ZrSiO4 [Cmmm] | LDA | energy of formation -3.29 eV/atom; vs experimental value: ZrSiO4 (zircon, I41/amd): formation enthalpy = -2034.2 kJ/mol (298 K)
zinc-blende cadmium sulfide | PBE+D3(BJ) | energy of formation -0.68 eV/atom; vs experimental value: formation enthalpy = -147.6 kJ/mol (powder, 298 K, oxide melt drop solution calorimetry)
Zn2Si [Fd-3m, #227] | PBE (remark: doubtful: it includes the strain energy of another functional's geometry) | energy of formation 0.40 eV/atom
SnPbAs2 [R3m, #160] | r²SCAN+D3(BJ) (remark: doubtful: it includes the strain energy of another functional's geometry) | energy of formation -0.01 eV/atom